First-principles data

Crystal, Symmetry, System, expt., Method, Remark, net magnetic moment μ [μ_B/atom]
NbNiGe, F-43m, on the lattice of NbNiSn, -, DFT (LDA), -, 0.00
full-Heusler Fe2MnSi, -, +1.5% uniaxial strain along [001], "unstrained Fe2MnSi (Fm-3m): saturation moment per atom 0.55 μB (polycrystal, 3 K, vibrating sample magnetometry)", DFT (LDA), -, 0.75
Au5Cr, Cmmm, -0.75% biaxial strain in the (001) plane, -, DFT (LDA), -, 0.00
NiAuO2, P63/mmc, -, -, r²SCAN-L, -, 0.25
Hg2Mn2SeTe3, P3m1, -, -, rev-vdW-DF2, not the ground state, 1.24
L12 Ni3Pt, -, +2% biaxial strain in the (110) plane, "unstrained Ni3Pt (Cu3Au type (L1_2), ordered, Pm-3m): saturation moment per atom 0.38 μB (annealed, ordered; extrapolated to 0 K)", HSEsol, "doubtful: the cells may be in different spin or electronic states, so their differences needn't come from the stated change", 0.80
AlNiFeTi, F-43m, "+4.5% biaxial strain in the (001) plane, other dimensions held", -, PBEsol+SOC, -, 0.20
PtCo4Ti, F-43m, -, -, r²SCAN+rVV10, doubtful, 1.06
AuNiCo4, P4/mmm, -, -, DFT (LDA), -, 1.17
HfCo2Ga, Fm-3m, -, saturation moment per atom 0.15 μB, DFT (r2SCAN), -, 0.26
GaMnRu2, Fm-3m, on the lattice of Co2MnGa, -, rMS-RPBEl, -, 0.53
MnAgO2, C2/m, -1% biaxial strain in the (100) plane, -, DFT (r2SCAN), not the ground state, 1.00
VGdO4, P4/nbm, -, -, TASK, -, 1.17
GaPtFeMn, F-43m, -, -, hybrid DFT (HSE06), -, 1.76
L10 PtCo, P4/mmm, "+2% uniaxial strain along [001], other dimensions held", unstrained PtCo (P4/mmm): net moment 1.2 μB/atom, DFT (PBEsol), -, 1.12
hexagonal Gd2O3, P-3m1, +1.12% shear strain between [1-100] and [0001], -, DD-r²SCANH, -, 2.80
NbTiO4, I-4m2, -, -, r²SCAN-L, -, 0.11
IrDySi3, I4mm, -1% uniaxial strain along [100], -, DFT (r2SCAN), "doubtful: the cells may be in different spin or electronic states, so their differences needn't come from the stated change", 0.93
CrBiF6, R-3, -, -, hybrid DFT (HSE06), doubtful: it relaxed to a cell whose proportions differ from the given one's by over 8%, 0.38
Zn5Fe, R32, -, -, DFT (LDA), not the ground state, 0.22
SnNi5, Cmmm, -, -, r²SCAN+SOC, -, 0.32
FeB2, P6/mmm, on the lattice of MoB2, -, rev-vdW-DF2+SOC, -, 0.92
MnGa4, Im-3m, "+2% biaxial strain in the (111) plane, other dimensions held", -, rVV10, -, 0.00
NiCo2PtGe2, Pmm2, -, -, TM, -, 0.27